Calculated properties

formula	space group	system	measured	theory	remark	result
WSSe	-	sheet, -1.6% biaxial strain in its plane	-	Stillinger-Weber (force field)	-	softest optical mode frequency at q = 0 (negative if unstable) 201.9 1/cm
Zn4Te2SSe	Amm2	-	-	PBE+D3	-	cell volume per atom 24.9 Å3/atom
AuTe2Cl	Cmcm	+0.5% [100] uniaxial strain	-	PBE	-	maximum distance from Cl to its first-shell neighbors 3.666 Å; average Poisson strain -0.154 %
L12 AuPd3	-	-	-	revPBE	-	density of states N(E) averaged over approximately EF ± 0.2 eV 1.232 states/eV per atom; avg. Fermi velocity vF 2.977 10⁵ m/s
ordered Ge0.5Si0.5N	R3m	-2% biaxial strain parallel to (0001)	-	MACE-MPA-0+D3(BJ) (machine-learned potential)	-	cell volume per atom 12.9 Å3/atom
NaCl-type cadmium sulphide	-	-	CdS (F-43m): highest zone-centre phonon 246 cm⁻¹ (film, 4.1 nm, 100 K, in situ resonant Raman)	r2SCAN	without LO-TO splitting	highest optical phonon frequency at Γ 139 1/cm
ZrSSe	-	freestanding sheet	-	HSE06@PBE	-	theoretical E_gap 1.52 eV
LiHV2O6	R3	-	-	AM05	-	hole eff. mass (directional harmonic avg.) 2.482 mₑ